Within r²SCAN, Li3Mg4Cu (P4/mmm) is found to have a volume of 18.7 Å³/atom.
KNiPuF6 (P312) was studied in r2SCAN+U, where its volume equals 17.7 Å³/atom.
Within r²SCAN, YPdCu (#63) is found to have a volume of 18.6 Å³/atom.
Within r²SCAN, La3TiAl8 (#160) is found to have a volume of 21.0 Å³/atom.
Within r²SCAN, Pr2Co2SiC (#71) is found to have a volume of 18.1 Å³/atom. In the lab, it shows a volume of 18.31 Å³/atom (296 K, diffraction).
Within r2SCAN+U, Tl2MgMnF6 (#225) is found to have a volume of 14.4 Å³/atom.
Within r²SCAN, Au5Zn4In (P4/mmm) is found to have a volume of 16.5 Å³/atom.
Within r²SCAN, LaSbS3 (Pnma) is found to have a volume of 23.8 Å³/atom.
Within r²SCAN, Ra2LaRuO6 (#225) is found to have a volume of 16.2 Å³/atom.
HfMnIr2 (Pmmm) was studied in r²SCAN, where its volume equals 15.7 Å³/atom.
Y3InO6 (#148) was studied in r²SCAN, where its volume equals 14.5 Å³/atom.
Within r²SCAN, Sr5Zn4In (P4/mmm) is found to have a volume of 30.1 Å³/atom.
Hf6PdC4 (#63) was studied in r²SCAN, where its volume equals 14.6 Å³/atom.
Mg3CrN3 (#194) was studied in r²SCAN, where its volume equals 12.6 Å³/atom.
CeGdOs2P2O2 (P4mm) was studied in r²SCAN, where its volume equals 16.2 Å³/atom.
Within r2SCAN+rVV10, Na6HgTe4 (#44) is found to have a volume of 29.8 Å³/atom.